When MgMnSe₂ (P4̄m2) (+2% biaxial strain in the (001) plane, other dimensions held) is calculated with mTASK, the orientationally averaged effective hole mass (harmonic average) is 0.520 m_e.
When C₈H₁₈N₂Te₄ (C2/m) (at 0.5 GPa) is calculated with rev-vdW-DF2, the orientationally averaged effective hole mass (harmonic average) is 2.331 m_e.
We ran r2SCAN meta-GGA on NiPt₃Si₈ (Pm3̄m) (+1.2% biaxial strain in the (110) plane) and found that its density ρ is 7.815 g cm⁻³, its average distance from each atom to its closest neighbor is 2.408 Å, its shortest Ni–neighbor distance in the first coordination shell is 2.381 Å, its maximum distance from Ni to its first-shell neighbors is 2.382 Å and its out-of-plane strain normal to (110) is -1.600 %.
We ran MVS on Mn2Co4SiGe (P4/mmm) (+2% biaxial strain in the (001) plane) and found that its density of states within about 0.2 eV of the Fermi energy is 0.501 states/eV per atom, its spin polarization near the Fermi level is -3.00 % and its highest spin magnetic moment among all atomic sites is 3.344 Bohr magnetons.
When Fe₃Ir₄Si (I4/mmm) is calculated with GGA-PBEsol (remark: not the ground state), the formation enthalpy is -0.16 eV per atom.
When LaLuV₂O₈ (I4̄m2) (-2.4% biaxial strain in the (100) plane) is calculated with r2SCAN meta-GGA, the calculated lowest direct band-gap energy E_dir is 3.432 eV.
When Ag₂GeSSe₂ (Cmc2₁) is calculated with PET-OMAD-S (machine-learned potential), the G_H is 14.60 GPa, the modulus of elasticity (Hill average) is 39.95 GPa, the ν_H is 0.368, the longitudinal sound speed in the polycrystalline material is 3.525 km s⁻¹, the polycrystalline shear wave velocity is 1.611 km s⁻¹ and the θ_D from the mean sound velocity is 188.7 K.
When PbGe₂C (P3m1) (on the lattice of SnGe2C) is calculated with rev-vdW-DF2, the calculated energy gap is 0.00 eV.
When Y₂NiAl₄Ge₂ (I4/mmm) (-2.4% biaxial strain in the (110) plane) is calculated with MS-B86bl (remark: doubtful), the density of states within about 0.2 eV of the Fermi energy is 0.349 states/eV per atom.
When Ru2CuAl6 (C2/m) (Immm order) is calculated with rev-vdW-DF2, the density of states within about 0.4 eV of the Fermi energy is 0.477 states/eV per atom.
We ran GGA-PBEsol on Mo₇Co (R3̄m) (remark: not the ground state) and found that its polycrystalline shear wave velocity is 3.151 km s⁻¹ and its θ_D from the mean sound velocity is 428.5 K.
When MgW2O6 (P-31m) is calculated with r2SCAN meta-GGA, the atomic volume is 11.1 Å³ per atom.
We ran HSE06 hybrid DFT on Cd₄Pd₂GaAl (P6̄m2) (+1.2% biaxial strain in the (0001) plane) and found that its calculated energy gap is 0.00 eV.
We ran PBE0 on Si₃C₄ (C2/m) (+4.5% shear strain between [100] and [010]) and found that its calculated lowest direct band-gap energy E_dir is 3.147 eV.
When Zr₂TiCu₃ (P4/mmm) is calculated with GGA-PBEsol (remark: without LO-TO splitting), the highest phonon wavenumber at q = 0 (without LO–TO splitting) is 227 1/cm.
We ran GGA-PBEsol on CoNiP (P4/nmm) (+1.5% biaxial strain in the (100) plane) and found that its atomic volume is 10.7 Å³ per atom.
When C6H2B2Cl2O4 (P-1) (at 1 GPa) is calculated with DD-RSH-CAM, the calculated energy gap is 5.99 eV.
We ran r2SCAN meta-GGA on V₃PdCu (I4mm) and found that its atomic volume is 13.2 Å³ per atom.
When ZrNi₂As₂ (I4/mmm) is calculated with GGA-PBEsol, the lowest optical phonon frequency at Γ (imaginary shown as negative) is 113.9 1/cm, the reflectivity at 589 nm is 53.20 %, the refractive index at 589 nm is 2.934, the 589 nm extinction coefficient is 3.098, the refractive index at 193 nm is 1.798 and the 193 nm extinction coefficient is 2.217.
We ran HSE06+D3 on CCl₃F₃Si (C2/m) and found that its lattice parameter a is 11.88 Å, its unit cell dimension b is 9.352 Å, its lattice constant c is 6.339 Å, its density ρ is 1.921 g cm⁻³, its average distance from each atom to its closest neighbor is 1.669 Å and its conventional unit-cell parameter β is 92.19 °. When CCl3F3Si (C2/m) is measured, a = 11.644, b = 9.383, c = 6.227 Å (single crystal, single-crystal X-ray diffraction, on the paper's own axes).
We ran HSE06 hybrid DFT on CaTlInPbCl6 (R3) and found that its calculated energy gap is 4.47 eV.
When RbKTiCl₆ (I4̄) (on the lattice of RbKZrCl6) is calculated with GGA-PBEsol (remark: doubtful), the orientationally averaged effective hole mass (harmonic average) is 3.434 m_e.
When Hg₄SSe₂Te (P4̄m2) is calculated with HSE06 hybrid DFT, the calculated energy gap is 0.00 eV.
We ran MACE-MPA-0 (machine-learned potential) on Cr₃Ge (Pm3̄n) (+1% uniaxial strain along [111], other dimensions held) and found that its E_strain is 1.435 meV atom⁻¹ and its σ_uniaxial (tensile > 0) is 3.787 GPa.